Simulation summary

Formula & Symmetry & Case & measured & Theory & Remark & Result \\
\hline
Cu$_8$ScBa & #160 & compare: mixture & - & DFT-LDA & - & volume in the local-density approximation 16.46 Å³ per atom; LDA formation energy -0.001 eV per atom \\
Re$_2$LuBC & #63 & compare: mixture & - & DFT-LDA & - & volume in the local-density approximation 12.61 Å³ per atom; LDA formation energy -0.409 eV per atom \\
Al$_2$Sr$_2$O$_5$ & #46 & compare: mixture & - & DFT-LDA & - & volume in the local-density approximation 11.94 Å³ per atom; LDA formation energy -3.319 eV per atom \\
B$_{2}$CPt$_{2}$Sm & I4/mmm & compare: mixture & - & DFT-LDA & 4f levels left out & volume in the local-density approximation 12.57 Å³ per atom; LDA formation energy -0.659 eV per atom \\
LuCCl & C2/m & compare: mixture & - & DFT-LDA & - & volume in the local-density approximation 17.31 Å³ per atom; LDA formation energy -1.342 eV per atom \\
Rh$_3$LaB$_2$ & #191 & compare: mixture & volume 13.63 Å³/atom (diffraction) & DFT-LDA & - & volume in the local-density approximation 13.08 Å³ per atom; LDA formation energy -0.694 eV per atom \\
PbMo6S8 & R-3 & compare: mixture & volume 18.63 Å³/atom (diffraction) & DFT-LDA & - & volume in the local-density approximation 17.75 Å³ per atom; LDA formation energy -0.797 eV per atom; maximum local magnetic moment (LDA) 0.00 Bohr magnetons \\
Rh$_3$Ti$_6$Y & #63 & compare: mixture & - & DFT-LDA & - & volume in the local-density approximation 16.14 Å³ per atom; LDA formation energy -0.547 eV per atom \\
orthorhombic dinickel silicide & - & compare: mixture & volume 10.92 Å³/atom (diffraction), formation enthalpy -34.1 kcal/mol (orthorhombic, 298 K) & DFT-LDA & - & volume in the local-density approximation 10.32 Å³ per atom; LDA formation energy -0.645 eV per atom \\